Computed values

AgAuZnCl4 [I-4] by PET-OMAD-S (machine-learned potential) → highest Gamma-point phonon wavenumber of the calculated cell 278.7 cm-1
wurtzite boron monophosphide, [11-20] axis strained uniaxially by +3% by GGA-PBEsol → softest optical mode frequency at q = 0 (negative if unstable) 206.4 cm-1, directionally averaged lattice thermal conductivity κ_L at 300 K 356.2 W/(m·K), κ_lat ⊥ c at 300 K 371.0 W/(m·K), lattice contribution to the c-axis thermal conductivity at 300 K 326.8 W/(m·K), average lattice thermal conductivity of the isotopically pure crystal at 300 K 384.4 W/(m·K) [experiment: unstrained BP (F-43m): thermal conductivity = 490 W/(m K), thermal conductivity = 350 W/(m K) (300 K)]
ordered Sn0.25Ge0.75S0.25Se0.75 [R3m] by MS0 → V/N 23.0 Å3/atom
ordered Ba0.75Sr0.25Cl2 [Pm-3m] by PET-MAD-S 1.6 (machine-learned potential) → V/N 31.8 Å3/atom
Ti6HfAl [P-6m2], +0.5% biaxial strain in the (0001) plane by GGA-PBEsol → V/N 17.3 Å3/atom
PtSTe [F-43m] by LAK → calculated minimum vertical band gap 1.094 eV
HfMoWO8 [P3m1] by SevenNet-l3i5+D3(BJ) (machine-learned potential) → highest Gamma-point phonon wavenumber of the calculated cell 992.4 cm-1
3R-moly disulfide, under biaxial strain of -2.4% in the (0001) plane by B1WC → calculated electronic band gap 1.76 eV